Formula & Symmetry & Method & Remark & Result & expt. \\
\hline
La$_3$YO & #221 & PBEsol & - & G$_{VRH}$ 32.90 GPa; E$_{Hill}$ 82.96 GPa; second-order elastic constant C$_{11}$ 92.16 GPa; second-order elastic constant C$_{12}$ 40.68 GPa; second-order elastic constant C$_{44}$ 38.76 GPa; direction-averaged ω$_p$ 4.163 eV & - \\
Li3AgAu2At6 & P31m & PBEsol & - & G$_{VRH}$ 4.41 GPa; E$_{Hill}$ 12.38 GPa; maximum zone-centre phonon frequency ω$_{max}$ of the modelled cell 291.5 cm⁻¹; energy of mixing ΔE$_{mix}$ (reference states: LiAgAt$_2$ and LiAuAt$_2$, both in space group P3m1) 2.696 meV per atom; polycrystalline Poisson's ratio ν (Hill average) 0.404; polycrystalline longitudinal sound velocity 1.979 km/s & - \\
RhNiCu2 & Pmm2 & PET-OMat-S (machine-learned potential) & - & G$_{VRH}$ 66.22 GPa; E$_{Hill}$ 176.2 GPa; polycrystalline Poisson's ratio ν (Hill average) 0.331; polycrystalline longitudinal sound velocity 5.171 km/s; transverse elastic wave velocity in the polycrystal 2.601 km/s; Θ$_D$ (elastic) 376.8 K & - \\
Nb$_2$PbC & #194 & PET-OMat-S (machine-learned potential) & - & G$_{VRH}$ 71.13 GPa; E$_{Hill}$ 180.6 GPa; second-order elastic constant C$_{11}$ 236.2 GPa; second-order elastic constant C$_{12}$ 73.56 GPa; second-order elastic constant C$_{13}$ 91.73 GPa; second-order elastic constant C$_{33}$ 192.2 GPa & - \\
NiCuAl$_2$ & #156 & SevenNet-l3i5 (machine-learned potential) & - & G$_{VRH}$ 36.23 GPa; E$_{Hill}$ 98.86 GPa; second-order elastic constant C$_{11}$ 155.8 GPa; second-order elastic constant C$_{12}$ 100.2 GPa; second-order elastic constant C$_{13}$ 96.27 GPa; second-order elastic constant C$_{33}$ 201.4 GPa & - \\
Ta$_2$Nb$_2$VN$_5$ & #156 & PET-OMAD-S (machine-learned potential) & - & G$_{VRH}$ 204.0 GPa; E$_{Hill}$ 502.0 GPa; second-order elastic constant C$_{11}$ 557.9 GPa; second-order elastic constant C$_{12}$ 173.8 GPa; second-order elastic constant C$_{13}$ 154.9 GPa; second-order elastic constant C$_{33}$ 722.6 GPa & - \\
TaCrMn & #74 & PET-OMat-S (machine-learned potential) & - & G$_{VRH}$ 65.28 GPa; E$_{Hill}$ 178.4 GPa; polycrystalline Poisson's ratio ν (Hill average) 0.366; polycrystalline longitudinal sound velocity 5.120 km/s; transverse elastic wave velocity in the polycrystal 2.353 km/s; Θ$_D$ (elastic) 331.4 K & - \\
Al$_2$Ge$_2$O$_7$ & #12 & PBEsol & - & G$_{VRH}$ 73.48 GPa; E$_{Hill}$ 192.7 GPa; polycrystalline Poisson's ratio ν (Hill average) 0.311; polycrystalline longitudinal sound velocity 7.848 km/s; transverse elastic wave velocity in the polycrystal 4.106 km/s & - \\
CuAl$_4$ & #166 & PET-OMat-S (machine-learned potential) & - & G$_{VRH}$ 27.33 GPa; E$_{Hill}$ 74.30 GPa; second-order elastic constant C$_{11}$ 117.5 GPa; second-order elastic constant C$_{12}$ 60.41 GPa; second-order elastic constant C$_{13}$ 77.12 GPa; second-order elastic constant C$_{33}$ 138.9 GPa & - \\
Pb$_2$SeS & #12 & PBEsol & - & G$_{VRH}$ 31.19 GPa; E$_{Hill}$ 79.05 GPa; maximum zone-centre phonon frequency ω$_{max}$ of the modelled cell 202.8 cm⁻¹; polycrystalline Poisson's ratio ν (Hill average) 0.267; polycrystalline longitudinal sound velocity 3.488 km/s; transverse elastic wave velocity in the polycrystal 1.966 km/s & - \\
InP & #36 & r2SCAN & - & G$_{VRH}$ 34.24 GPa; E$_{Hill}$ 87.98 GPa; polycrystalline Poisson's ratio ν (Hill average) 0.285; polycrystalline longitudinal sound velocity 4.918 km/s; transverse elastic wave velocity in the polycrystal 2.698 km/s; Θ$_D$ (elastic) 303.3 K & InP (F-43m): shear modulus = 33 GPa, Young's modulus = 86 GPa, Poisson's ratio = 0.292 (isotropic average of measured elastic constants), transverse speed of sound = 3.1 km/s; InP (zincblende, F-43m): longitudinal speed of sound = 5.13 km/s (300 K), Debye temperature = 321 K (0 K) \\
Mg$_2$HgSn & #225 & PBEsol & - & G$_{VRH}$ 20.06 GPa; E$_{Hill}$ 53.14 GPa; second-order elastic constant C$_{11}$ 84.94 GPa; second-order elastic constant C$_{12}$ 33.28 GPa; second-order elastic constant C$_{44}$ 16.92 GPa; polycrystalline Poisson's ratio ν (Hill average) 0.325 & - \\
In$_2$SnTe$_2$S$_3$ & #1 & r2SCAN & - & G$_{VRH}$ 8.31 GPa; E$_{Hill}$ 21.08 GPa; maximum zone-centre phonon frequency ω$_{max}$ of the modelled cell 367.2 cm⁻¹; polycrystalline Poisson's ratio ν (Hill average) 0.269; polycrystalline longitudinal sound velocity 2.534 km/s; transverse elastic wave velocity in the polycrystal 1.425 km/s & - \\
Ge4TeSeS4 & P1, No. 1 & PET-MAD-S 1.6 (machine-learned potential) & doubtful: it relaxed to a cell whose proportions differ from the given one's by over 8% & G$_{VRH}$ 5.86 GPa; E$_{Hill}$ 14.53 GPa; maximum zone-centre phonon frequency ω$_{max}$ of the modelled cell 416.1 cm⁻¹; polycrystalline Poisson's ratio ν (Hill average) 0.241; polycrystalline longitudinal sound velocity 2.378 km/s; transverse elastic wave velocity in the polycrystal 1.390 km/s & - \\
Ni$_5$PtCo$_2$ & #139 & PET-OMat-S (machine-learned potential) & - & G$_{VRH}$ 97.30 GPa; E$_{Hill}$ 249.3 GPa; maximum zone-centre phonon frequency ω$_{max}$ of the modelled cell 284.6 cm⁻¹; energy of mixing ΔE$_{mix}$ (reference states: Ni$_3$Co and Pt$_3$Co, both in space group Pm$\bar{3}$m) -10.99 meV per atom; polycrystalline Poisson's ratio ν (Hill average) 0.281; polycrystalline longitudinal sound velocity 5.409 km/s & - \\
MgZn$_3$CdTe$_5$ & #1 & PET-OMat-S (machine-learned potential) & - & G$_{VRH}$ 17.62 GPa; E$_{Hill}$ 45.93 GPa; maximum zone-centre phonon frequency ω$_{max}$ of the modelled cell 242.3 cm⁻¹; energy of mixing ΔE$_{mix}$ (reference states: MgZn$_4$Te$_5$ and MgCd$_4$Te$_5$, both in space group I$\bar{4}$) 1.897 meV per atom; polycrystalline Poisson's ratio ν (Hill average) 0.303; polycrystalline longitudinal sound velocity 3.507 km/s & - \\
BaMgOS & P63mc & SevenNet-l3i5 (machine-learned potential) & - & G$_{VRH}$ 22.88 GPa; E$_{Hill}$ 59.37 GPa; second-order elastic constant C$_{11}$ 76.97 GPa; second-order elastic constant C$_{12}$ 35.66 GPa; second-order elastic constant C$_{13}$ 35.25 GPa; second-order elastic constant C$_{33}$ 73.87 GPa & - \\
Sr6SnS8 & Fm-3m & PET-MAD-S 1.6 (machine-learned potential) & - & G$_{VRH}$ 30.90 GPa; E$_{Hill}$ 76.40 GPa; second-order elastic constant C$_{11}$ 103.6 GPa; second-order elastic constant C$_{12}$ 20.59 GPa; second-order elastic constant C$_{44}$ 25.32 GPa; polycrystalline Poisson's ratio ν (Hill average) 0.236 & - \\
WTiPd$_4$ & #123 & PET-OMAD-S (machine-learned potential) & - & G$_{VRH}$ 74.32 GPa; E$_{Hill}$ 198.0 GPa; second-order elastic constant C$_{11}$ 308.9 GPa; second-order elastic constant C$_{12}$ 115.3 GPa; second-order elastic constant C$_{13}$ 160.3 GPa; second-order elastic constant C$_{33}$ 280.1 GPa & - \\
ScPb$_2$TaO$_6$ & #38 & PET-MAD-S 1.6+D3(BJ) (machine-learned potential) & - & G$_{VRH}$ 55.31 GPa; E$_{Hill}$ 143.8 GPa; polycrystalline Poisson's ratio ν (Hill average) 0.299; polycrystalline longitudinal sound velocity 4.643 km/s; transverse elastic wave velocity in the polycrystal 2.484 km/s; Θ$_D$ (elastic) 345.7 K & - \\
Ba$_3$FeNb$_2$O$_9$ & #164 & MACE-MPA-0 (machine-learned potential) & - & G$_{VRH}$ 21.02 GPa; E$_{Hill}$ 59.50 GPa; second-order elastic constant C$_{11}$ 185.3 GPa; second-order elastic constant C$_{12}$ 90.68 GPa; second-order elastic constant C$_{13}$ 72.15 GPa; second-order elastic constant C$_{33}$ 214.6 GPa & - \\
Sr$_2$Sn$_3$O$_8$ & #12 & B3LYP & - & G$_{VRH}$ 46.44 GPa; E$_{Hill}$ 121.8 GPa; maximum zone-centre phonon frequency ω$_{max}$ of the modelled cell 609.8 cm⁻¹; polycrystalline Poisson's ratio ν (Hill average) 0.311; polycrystalline longitudinal sound velocity 5.556 km/s; transverse elastic wave velocity in the polycrystal 2.907 km/s & - \\
BaSrLi & #107 & PET-MAD-S 1.6 (machine-learned potential) & - & G$_{VRH}$ 8.51 GPa; E$_{Hill}$ 20.34 GPa; second-order elastic constant C$_{11}$ 22.79 GPa; second-order elastic constant C$_{12}$ 4.31 GPa; second-order elastic constant C$_{13}$ 6.79 GPa; second-order elastic constant C$_{33}$ 18.90 GPa & - \\
HfAg$_2$In & #10 & PET-OMat-S (machine-learned potential) & - & G$_{VRH}$ 23.66 GPa; E$_{Hill}$ 64.83 GPa; polycrystalline Poisson's ratio ν (Hill average) 0.370; polycrystalline longitudinal sound velocity 3.324 km/s; transverse elastic wave velocity in the polycrystal 1.510 km/s; Θ$_D$ (elastic) 185.6 K & - \\